Calculated properties

PBEsol run on manganese bismuthide (P63/mmc, #194), +2.4% biaxial (0001) strain at constant perpendicular cell length (remark: doubtful) finished: E(ε) − E(0) = 11.38 meV atom⁻¹
SCAN run on WMoTe4 (P-6m2), +1% biaxial strain in the (0001) plane finished: average electron effective mass = 0.48 m0
PBEsol run on PdAuSn6Bi2 (P2), -1.2% biaxial strain in the (100) plane finished: E(ε) − E(0) = 1.872 meV atom⁻¹, average in-plane normal stress (+ tensile, − compressive) = -0.944 GPa
PBE run on CuFeS2O8 (C2/m, #12) finished: net spin moment = 0.38 μB/atom
MACE-MPA-0 (machine-learned potential) run on Ba2CaHf3O9 (Cmmm, #65) finished: formation energy = -3.48 eV per atom
WC run on diamond cubic elemental silicon finished: Voigt–Reuss–Hill shear modulus = 61.60 GPa, modulus of elasticity (Hill average) = 151.7 GPa, elastic stiffness c11 = 156.9 GPa, elastic stiffness c12 = 62.60 GPa, elastic stiffness c44 = 73.67 GPa; vs experiment: shear modulus = 64.1 GPa, Young's modulus = 169 GPa (diamond, 298 K, in the (111) plane), C11 = 165.7 GPa (single crystal, 298 K, adiabatic), C12 = 63.9 GPa (diamond cubic, single crystal, 300 K, picosecond acoustics phonon imaging), C44 = 79.2 GPa (diamond, single crystal)
PBEsol run on HfTi2Nb3N6 (C2/m, #12), uniaxial strain ε = +2% along [001] finished: mean density of states in a window of roughly ±0.4 eV centred on E_F = 0.426 states/eV per atom, E(ε) − E(0) = 4.641 meV atom⁻¹, uniaxial stress σ (positive in tension) = 7.259 GPa
PET-OMat-S (machine-learned potential) run on tungstia (Pbca, #61), +2% [001] uniaxial strain, lateral dimensions fixed (remark: doubtful) finished: E(ε) − E(0) = 4.959 meV atom⁻¹, uniaxial stress σ (positive in tension) = 4.805 GPa